Simulation summary

compound  symmetry  system  method  remark  result  experimental value
CdHgSeTe  R3m, rhombohedral  +3% equibiaxial strain in (0001), other strain components zero  GGA-PBEsol  -  strain energy 17.21 meV/atom; mean in-plane stress σ∥ (positive = tensile) 2.731 GPa  -
LaPdGe2Si  I4mm, tetragonal  -  r2SCAN+rVV10+SOC  -  enthalpy of formation -0.74 eV per atom  -
Y3Cu2  Cmmm, orthorhombic  -  r²SCAN  -  electronic density of states near the Fermi level (within about 0.2 eV) 0.868 states/eV per atom; orientationally averaged unscreened plasma frequency 2.981 eV; (ρλ)_avg over directions 19.67 10⁻¹⁶ Ω m²  -
V2WRh  P4/mmm, tetragonal  constrained to the Ti2WRh lattice  r²SCAN  doubtful  electrical resistivity at 300 K 139.7 μΩ·cm  -
KTlI2  R3m, rhombohedral  under uniaxial strain of +3% in the [11-20] direction  WC  -  strain energy 0.930 meV/atom; uniaxial normal stress (compression negative) 0.233 GPa  -
Li2GaBS4  I-4  -  GGA-PBEsol  -  bulk modulus K 57 GPa  -
wolframite-type NiMoO4  P2/c, monoclinic  under uniaxial strain of +2.4% in the [100] direction  HSEsol  not the ground state  largest atomic spin magnetic moment 1.729 Bohr magnetons; strain energy 3.076 meV/atom; uniaxial normal stress (compression negative) 4.080 GPa  unstrained NiMoO4 (C2/m): ordered moment = 1.62 μB (for Ni, 1.5 K, neutron powder diffraction)
beta-cristobalite AlPO4  F-43m, cubic  -  r²SCAN  -  mean atomic volume 17.5 Å3/atom  AlPO4 (P3221): volume = 12.88 Å³/atom (298 K, diffraction)
MgNi3Sc4  Im-3m  -  r²SCAN  -  enthalpy of formation -0.28 eV per atom  -
PdAgAl2  P4/mmm, tetragonal  -  SCAN  doubtful: it includes the strain energy of another functional's geometry  enthalpy of formation -0.60 eV per atom  -
Ba2ZnIn3  Cm, monoclinic  -  vdW-DF-C09  -  electronic density of states near the Fermi level (within about 0.2 eV) 0.511 states/eV per atom  -
Nb4Cu  Fmmm, orthorhombic  -  HSE  -  lowest zone-center optical phonon frequency (negative if imaginary) 70.01 cm⁻¹  -
CaAg2SiS4  I-42m  -  PET-OMAD-S (machine-learned potential)  -  G_Hill 9.88 GPa; modulus of elasticity (Hill average) 27.88 GPa; C11 79.98 GPa; C12 71.21 GPa; C13 51.43 GPa; C33 45.46 GPa  -
RhIn2  Cmc2_1, orthorhombic  under uniaxial strain of +1.5% in the [001] direction  HSE  without LO-TO splitting  highest-frequency Γ mode without LO–TO splitting 223 cm⁻¹  -
Ti6InSn  P-6m2, hexagonal  -  HSE  -  theoretical electronic band gap 0.00 eV  -
LaAgPt2Zn2  Cccm, orthorhombic  -  r²SCAN  -  mean atomic volume 18.5 Å3/atom  -
Ta4Mo  R-3m, rhombohedral  under uniaxial strain of +2.25% in the [11-20] direction  OFR2  -  mean atomic volume 17.4 Å3/atom  -
NiAu2CuSn2  Immm, orthorhombic  -  PET-OMat-S (machine-learned potential)  -  mean atomic volume 18.2 Å3/atom  -
CdSiPBi  I212121  +2.4% uniaxial strain along [010]  PET-OMat-S (machine-learned potential)  -  strain energy 1.980 meV/atom; uniaxial normal stress (compression negative) 0.988 GPa  -
Ti6Al2N  P-3m1, trigonal  -  r²SCAN  -  electronic density of states near the Fermi level (within about 0.2 eV) 0.952 states/eV per atom  -
Hf2Zr2C  P4/mmm, tetragonal  -  GGA-PBEsol  doubtful  electronic density of states near the Fermi level (within about 0.2 eV) 1.168 states/eV per atom  -
Rb2AuBr3Cl  Amm2, orthorhombic  -  MACE-MPA-0 (machine-learned potential)  -  bulk modulus K 8 GPa  -
L12 Mn3Ge  -  -  MS-PBEl  -  theoretical electronic band gap 0.00 eV  Mn3Ge (phase not stated): band gap = 0 eV (a metal, no gap)
ScAs3Te6  R3m, rhombohedral  -  SCAN  doubtful: it includes the strain energy of another functional's geometry  enthalpy of formation -0.32 eV per atom  -
LiMgSeI  R3m, rhombohedral  -  HSE  -  mean atomic volume 28.8 Å3/atom  -
Mg3HgO4  P-43m, cubic  -  vdW-DF3-opt1  without LO-TO splitting  highest-frequency Γ mode without LO–TO splitting 514 cm⁻¹  -
In6NP4As  P3m1, trigonal  -  optPBE-vdW  -  C44 24.57 GPa; VRH Poisson's ratio 0.301; empirical Vickers hardness estimate 4.068 GPa; polycrystalline longitudinal elastic wave velocity vl 4.393 km/s; transverse acoustic velocity vT in polycrystalline form 2.345 km/s; Debye temperature from elastic constants 265.1 K  -
RbCdGaBr6  P312  on the lattice of RbCdInBr6  HSE  -  theoretical minimum direct band gap 3.588 eV  -
Au2AgAl  P4/mmm  -  MS1  doubtful  ⟨vF⟩ 9.802 10⁵ m/s  -
MgCu2SiS3Se  Cm, monoclinic  -  PBEsol+U  -  mean atomic volume 19.1 Å3/atom  -
Ti4PAsBiSb  P2/m  -1.5% biaxial strain in the (001) plane  MACE-MPA-0 (machine-learned potential)  -  mean atomic volume 18.7 Å3/atom  -
BaCaNi2Ru2Ge4  C222, orthorhombic  -  HSE  -  electronic density of states near the Fermi level (within about 0.2 eV) 0.268 states/eV per atom  -